Formula, Space group, Case, Theory, Remark, Result, lab value
"Al2O3: α-Al2O3 with 1 F and 2 O added, in charge state −1, structure e72425", -, -, our DFT code (PBEsol), -, energy relative to the starting structure -0.73 eV, -
magnesium zinc selenide MgZnSe2, #115, -, r2SCAN+rVV10, -, formation energy per atom -0.96 eV/atom, -
WSeBr, #160, -, HSE06, -, theoretical electronic band gap 1.49 eV, -
ThTeF2(10-1) surface, #11, -, r2SCAN+rVV10, -, ionization energy calculated with the slab's functional 4.75 eV; electron affinity (EA) from the exchange-correlation functional used for the slab 2.98 eV, -
gadolinium iodide GdI2, #13, -, r2SCAN+rVV10, -, magnetization M 0.00 Bohr magnetons per atom, "GdI2 (P63/mmc): saturation moment per atom = 2.443 μB (powder, magnetisation)"
calcium titanium boride CaTiB4, #191, -, PBE, -, magnetization M 0.00 Bohr magnetons per atom, -
intermetallic BaAu5, #191, -, r²SCAN, -, theoretical electronic band gap 0.00 eV, "band gap = 0 eV (a metal, no gap)"
K5GdO4, Pmmn, -, r²SCAN, the magnetic order is undecided, magnetization M 0.70 Bohr magnetons per atom, -
Cu2Zn4Si2O9, #36, -, r²SCAN, -, volume 13.0 Å³ per atom, -
"ZnO, doped with 10^20.3 cm⁻³ Li, grown at 1300 °C with anion share 0.95 and 10^0 bar of hydrogen", -, -, VASP (PBEsol with hybrid band edges), "hydrogen from H2 or its compound with the anion, whichever gives it the lower chemical potential", acceptor energy level 0.400 eV, -
Cs2B9C2N7, #38, -, r²SCAN, -, ρ_calc 2.62 g cm⁻³; signed distance to the hull of all other phases (positive above) -11 meV atom⁻¹; cohesion energy 6.36 eV/atom, -
Cs2BiCuBr6, Fm-3m, -, r2SCAN+rVV10, -, theoretical electronic band gap 0.84 eV, -
sodium tin nitride NaSnN, #186, -, r2SCAN+rVV10, -, volume 17.4 Å³ per atom, "volume = 17.44 Å³/atom (220 K, diffraction)"
lithium thallium aluminum fluoride LiTl2AlF6, #225, -, r2SCAN+rVV10, -, volume 13.2 Å³ per atom, -
mercury indium selenide HgIn2Se4, #121, -, r²SCAN, -, magnetization M 0.00 Bohr magnetons per atom, -
platinum germanide PtGe2, #58, -, PBE, -, volume 18.2 Å³ per atom, volume = 17.39 Å³/atom (diffraction)
platinum bismuth selenide Pt3Bi2Se2, #199, -, r²SCAN, -, magnetization M 0.00 Bohr magnetons per atom, -
samarium rhenium oxide Sm3ReO8, #14, -, r²SCAN, 4f moments left out, magnetization M 0.00 Bohr magnetons per atom, -
Nb(321) surface, -, -, PBE, -, work function Φ 4.05 eV, Nb (Im-3m): work function = 3.96 eV (thermionic emission)
LaPd3Ga2, P6/mmm, (20-21) surface, r²SCAN, -, surface energy σ 1.21 J/m², -
sodium strontium antimonide Na5Sr2Sb3, #139, H at an interstitial site, "r2SCAN, against HSE06's band edges", -, "position of the defect's donor level below E_CBM 0.97 eV; interstitial hydrogen acceptor energy E_A − E_V 0.37 eV; trap depth of the deepest defect level, relative to the nearest band edge 0.37 eV", -
"GaAs with 6% GaSb, doped with 10^19.28 cm⁻³ Be, grown at 550 °C with anion share 0.7", -, -, our DFT code (r2SCAN), "in holes, at the solubility limit", log10 of the doping limit in cm⁻³ 20.24, -
intermetallic UAu2Pb, #139, -, r²SCAN, -, maximum on-site magnetic moment 2.56 μB; saturation magnetization 0.00 T; absolute value of the spin polarization at E_F 0.0 %; energy advantage of parallel spin alignment over the best alternative arrangement -35 meV per magnetic atom, -
kieserite-type MgSeO4·H2O, -, -, DD-r2SCANH with spin-orbit coupling, -, theoretical electronic band gap 8.44 eV, -